Computed values

Formula & Space group & System & experiment & Theory & Result \\
\hline
Nb3KO8 & Pmmn, orthorhombic & - & - & r2SCAN shifted to the HSE06 gap & n_∞ 1.97; ε_inf 3.88; refractive index n (λ = 589 nm) 2.02; optical anisotropy Δn in the long-wavelength limit 0.097; birefringence at a wavelength of 589 nm 0.101; Abbe value 27 \\
Mg9YSr2 & R-3m, rhombohedral & - & - & DFT-r2SCAN & optical dielectric constant (real part, 633 nm) -8.1; absorptive part ε_2 of the complex permittivity for 633 nm light 14 \\
Nb2ZrP & Cmcm, orthorhombic & - & - & DFT-r2SCAN & maximum ρλ over the transport axes 19.2 ×10⁻¹⁶ Ω m² \\
TbPtSn & P-62m & - & - & DFT-r2SCAN & imaginary part of the dielectric constant due to interband transitions at 3 eV 18; imaginary part of the dielectric constant due to interband transitions at 5 eV 8.6 \\
CsKFe2I8 & C2/m & - & - & r2SCAN+U+rVV10 & 5p orbital population per Cs atom (occupied states) 6.0; normalized first moment of the occupied Cs 5p projected density of states about the VBM -7.30 eV; 3p orbital population per K atom (occupied states) 6.0; normalized first moment of the occupied K 3p projected density of states about the VBM -13.41 eV; 3d orbital population per Fe atom (occupied states) 6.1; normalized first moment of the occupied Fe 3d projected density of states about the VBM -5.45 eV \\
SrPu2H8 & C2/m & - & - & DFT-r2SCAN & CBM effective mass 25.00 m_0 \\
Pt5InTe & P4/mmm & - & - & DFT-r2SCAN & L* 85; CIE a* -2; color parameter b* 8; metric chroma C*_ab 8 \\
C22H14Br2O2 & P-1 & - & - & r2SCAN+rVV10 & Bader volume averaged over C sites 9.7 Å³; Bader volume averaged over H sites 6.5 Å³; Bader volume averaged over O sites 16.3 Å³; Bader volume averaged over Br sites 34.4 Å³ \\
CoTl2LiF6 & Immm, orthorhombic & - & - & DFT-HSE06 & calculated band gap 1.97 eV \\
PdMnGe & P-62m, hexagonal & - & saturation moment per atom = 1.167 μB (powder, 6 K, saturation magnetization) & DFT-r2SCAN & volume magnetization μ_0M 0.92 T; DOS spin polarization at E_F 1 % \\
V2Ti & I4/mmm, tetragonal & - & - & DFT-r2SCAN & imaginary part of the dielectric constant due to interband transitions at 3 eV 17; imaginary part of the dielectric constant due to interband transitions at 5 eV 8.4 \\
AlRuNiMg & F-43m, cubic & - & - & DFT-r2SCAN & minimum magnesium–nickel bond distance d_min 2.58 angstrom; minimum magnesium–ruthenium bond distance d_min 2.58 angstrom; minimum nickel–aluminum bond distance d_min 2.58 angstrom \\
KNaBeF4 & P21/m & - & - & DFT-r2SCAN & volume per atom 12.8 A^3/atom \\
Cr4P3 & C2/m & - & - & DFT-r2SCAN & 3d orbital population per Cr atom (occupied states) 5.1; barycentre of the filled part of the Cr 3d band referenced to the Fermi energy -2.54 eV; 3p orbital population per P atom (occupied states) 3.8; barycentre of the filled part of the P 3p band referenced to the Fermi energy -4.37 eV \\
CdLi2K3F9 & P-3m1, trigonal & - & - & DFT-r2SCAN & volume magnetization μ_0M 0.12 T; DOS spin polarization at E_F -100 % \\
La6CoRuIn2 & Fm-3m & 99Ru Mössbauer spectrum & - & DFT-r2SCAN & chemical isomer shift of Ru relative to ruthenium metal 0.10 mm/s; nuclear quadrupole coupling constant of ruthenium 0.00 mm/s \\